Simulation summary

trigonal Cs3Sb2Br9 (cesium antimony bromide) (P-3m1) / HSE / computed minimum direct energy gap 2.38 eV [measured: optical gap 2.3 eV (trigonal)]
LuGeTaO6 (P312) / HSE / computed minimum direct energy gap 5.14 eV
NbIO6 (R-3) / r²SCAN / computed minimum direct energy gap 2.53 eV
monoclinic copper germanium sulfide, no spin / HSE / computed minimum direct energy gap 1.06 eV / mass density 4.39 g/cm3 [measured: Cu2GeS3 (Cc): band gap 1.59 eV (exciton photoluminescence), density 4.36 g/cm³]
orthorhombic KMoO2N (Pbcm) / HSE / computed minimum direct energy gap 3.12 eV
monoclinic BiHg2F5 (Cm) / r²SCAN / computed minimum direct energy gap 3.43 eV
double perovskite Rb2NaInF6 / HSE / computed minimum direct energy gap 7.89 eV
tetragonal K2NiFeO4 (I-4) / r2SCAN+U / computed minimum direct energy gap 1.87 eV
tetragonal BaMgTe2 (I4/mcm) / r2SCAN+rVV10 / computed minimum direct energy gap 1.57 eV
tetragonal Mg2GeO4 (magnesium orthogermanate) (P4_122) / HSE / computed minimum direct energy gap 5.73 eV / mass density 4.28 g/cm3 / energy relative to competing phases 19 meV atom⁻¹ [measured: Mg2GeO4 (olivine, Pnma): density 4.029 g/cm³ (single crystal, 298 K); Mg2GeO4 (spinel, Fd-3m): optical gap 5.1 eV (film, spectroscopic ellipsometry)]
orthorhombic Cs2AuBi (Cmcm) / HSE / computed minimum direct energy gap 1.51 eV
orthorhombic In2TiO5 (indium titanate) (Imm2) / GGA-PBE / computed minimum direct energy gap 2.37 eV